First-principles data

According to LAK, ZrW2HfSi4 [Pmm2, #25] (under 4 GPa pressure) has a calculated band gap of 0.00 eV.
At the HSE06 hybrid DFT level, Li2TiTeO6 [R3, #146] shows a calculated band gap of 3.97 eV. When Li2TiTeO6 (Pnn2) is measured, the band gap is 3.67 eV.
At the r2SCAN meta-GGA level, Li4FeF7 [F-43m, #216] (remark: doubtful: it includes the strain energy of another functional's geometry) shows a formation energy of -2.92 eV per atom.
According to EAM (force field), NiCu2Al3 [P4/mmm] (remark: doubtful: it relaxed to a cell whose proportions differ from the given one's by over 8%; without LO-TO splitting) has a highest zone-center phonon frequency of 281 cm⁻¹.
According to DFT (PBE), MnNiP2S6 [C2, #5] has a hole mass (harmonic mean over directions) of 0.752 m_e and a largest spin moment on one atom of 4.006 μB.
At the r2SCAN meta-GGA level, ScInSn [F-43m] (remark: doubtful: the cell is unstable against strain in DFT) shows an elastic constant C11 of 29.70 GPa, an elastic constant C12 of 57.97 GPa and an elastic constant C44 of -31.31 GPa.
At the rSCAN level, diamond cubic Si [Fd-3m, #227] shows a Poisson's ratio (Hill average) of 0.210, a Vickers hardness (empirical estimate) of 10.53 GPa, a longitudinal speed of sound in a polycrystal of 9.043 km/s, a transverse speed of sound in a polycrystal of 5.479 km/s and an elastic Debye temperature of 663.3 K. Measurements on it find a Poisson's ratio of 0.279, a microindentation hardness of 11.28 GPa, a longitudinal speed of sound of 8.47 km/s, a transverse speed of sound of 5420 m/s (average value) and a Debye temperature of 647 K (calorimetric, low-temperature limit, T to 0 K).
According to PET-OMat-S+D3(BJ) (machine-learned potential), WSTe [R3m, #160] ((0001) biaxial strain, ε = -0.5%) has a volume of 20.5 Å³ per atom.